Calculated properties

DFT-PBEsol run on Heusler TiCo2Sn (Fm-3m) finished: heat of formation = -0.43 eV/atom [observed: formation enthalpy = -154 kJ/mol (powder, 298 K, high-temperature direct synthesis calorimetry)]
PET-OMAD-S (machine-learned potential) run on ZnCdV2O7 (C2/m), C2 order with 67% unlike pairs finished: shear modulus (VRH average) = 23.20 GPa, Hill Young's modulus E_H = 64.32 GPa, highest phonon frequency at q = 0 for the cell used in the calculation = 895.3 cm⁻¹, relative energy vs. the C2 ordering with 100% heteroatomic pairs = -1.694 meV atom⁻¹, ν (Hill average) = 0.386, speed of sound (longitudinal, polycrystalline) = 5.227 km s⁻¹
DFT-PBEsol run on rock-salt AlN, at 10 GPa finished: volume per atom = 8.0 Å³ per atom [observed: AlN (P63mc) at ambient pressure: volume = 10.43 Å³/atom (diffraction)]
DFT (r2SCAN) run on FeB-type TiSi (Pnma), -1.5% uniaxial strain along [010] finished: volume per atom = 14.6 Å³ per atom
rVV10 run on r-BN (R3m) finished: second-order elastic constant C33 = 40.17 GPa, second-order elastic constant C44 = 5.02 GPa
DFT-PBE run on CdSe (Fm-3m) (remark: without LO-TO splitting) finished: ω_max(Γ) = 82 cm⁻¹ [observed: CdSe (wurtzite, P63mc): zone-centre TO phonon = 171 cm⁻¹ (A1, Raman spectroscopy)]
BLYP run on ZrRuC (P-62m), +2.4% biaxial strain in the (11-20) plane finished: N(E) within ~0.2 eV of E_F = 0.480 states/eV per atom, ⟨σ_∥⟩ (tension positive) = 8.213 GPa
DFT (LDA) run on zinc-blende AlP finished: ν (Hill average) = 0.272, theoretical Vickers hardness (H_v, empirical model) = 7.112 GPa, speed of sound (longitudinal, polycrystalline) = 7.936 km s⁻¹, transverse wave speed c_T in a polycrystalline solid = 4.444 km s⁻¹, Debye characteristic temperature from elastic data = 541.0 K [observed: Knoop hardness = 500 kgf/mm² (zincblende, 300 K), Debye temperature = 687 K (300 K)]
PW91 run on CsVMo2O8 (P-3m1), at 8 GPa finished: maximum spin magnetic moment on a single atom = 1.500 Bohr magnetons
DFT-PBEsol run on cubic SnTiO3 (Pm-3m) finished: volumetric mass density = 6.006 g/cm³, average nearest-neighbor distance = 2.112 Å, a-axis length = 3.900 Å, average nearest-neighbor distance at the 12-coordinate Sn site = 2.758 Å
DFT (r2SCAN) run on ordered Mg0.5Zn0.5O (P3m1) finished: volume per atom = 11.8 Å³ per atom
DFT-PBE run on ZnBi2Te4, sheet finished: electron affinity = 4.46 eV